Task: estimate the hybrid DFT (HSE06) result for SnRhSr (space group P4/nmm, no. 129).
Answer: calculated band-gap energy 0.00 eV

Task: estimate the PET-MAD-S 1.6 (machine-learned potential) result for AgAlS2 (space group R3m).
Answer: E − E(I-42d) 80.17 meV atom⁻¹

Task: estimate the WC result for wurtzite ZnSe (space group P63mc) (-4.5% biaxial strain in the (10-10) plane).
Answer: strain energy per atom 30.65 meV atom⁻¹ and average in-plane stress (tensile positive) -4.755 GPa

Q: What does vdW-DF2 give for AlSe (space group Pnnm)?
A: The calculated minimum direct band gap is 1.944 eV.

Task: estimate the DFT-PBEsol result for AgCaSr2 (space group P4mm, no. 99) (remark: doubtful).
Answer: mean magnitude of the group velocity on the Fermi surface 2.992 10⁵ m/s

Task: estimate the DFT-PBEsol result for NbSiP (space group P4/nmm, no. 129) (remark: without LO-TO splitting).
Answer: maximum zone-center phonon frequency (no LO-TO splitting) 473 1/cm

Task: estimate the DFT-PBEsol result for Cu2ScLaO2Te2 (space group P4mm, no. 99) (remark: without LO-TO splitting).
Answer: maximum zone-center phonon frequency (no LO-TO splitting) 449 1/cm

Task: estimate the PBE0+SOC result for CaHfO3 (space group C2/m).
Answer: calculated minimum direct band gap 5.996 eV

Task: estimate the DFT (LDA) result for xenotime YPO4 (space group I41/amd).
Answer: volume 11.5 A^3/atom
Experimentally, it has a volume of 11.87 Å³/atom (diffraction).

Q: What does SevenNet-l3i5 (machine-learned potential) give for GaTiSr2N (space group P4/mmm, no. 123)?
A: The G_VRH is 16.41 GPa, the Young's modulus E in the Hill approximation is 44.78 GPa, the elastic modulus C11 is 83.93 GPa, the elastic modulus C12 is 11.48 GPa, the elastic modulus C13 is 46.91 GPa and the elastic modulus C33 is 185.8 GPa.

Q: What does DFT (r2SCAN) give for ZnAgAuHf (space group F-43m, no. 216)?
A: The formation energy is -0.26 eV/atom.

Q: What does DFT-PBEsol give for La3C2 (space group P-3m1, no. 164)?
A: The elastic modulus C33 is 50.52 GPa, the elastic modulus C44 is 4.73 GPa, the intraband plasma frequency ωp (isotropic average) is 2.457 eV, the ab-plane unscreened plasma frequency is 2.812 eV, the Drude plasma energy ħω_p along the c axis is 1.514 eV and the ρ0λ averaged over transport directions is 29.61 10⁻¹⁶ Ω m².

Q: What does DFT-PBEsol give for Al2Ag2La (space group I4/mmm, no. 139) (at p = 6 GPa) (remark: without LO-TO splitting)?
A: The maximum zone-center phonon frequency (no LO-TO splitting) is 385 1/cm.

Q: What does hybrid DFT (HSE06) give for GaInZn4O7 (space group P63/mmc, no. 194) (+2.4% biaxial (0001) strain at constant perpendicular cell length)?
A: The calculated minimum direct band gap is 2.639 eV.

Q: What does MS0 give for AlGe (space group P-1, no. 2)?
A: The electronic DOS in a window of about ±0.2 eV centered on the Fermi energy is 0.022 states/eV per atom.

Q: What does BEEF-vdW give for B11 TiAg (space group P4/nmm)?
A: The electronic DOS in a window of about ±0.2 eV centered on the Fermi energy is 0.559 states/eV per atom and the mean magnitude of the group velocity on the Fermi surface is 3.593 10⁵ m/s.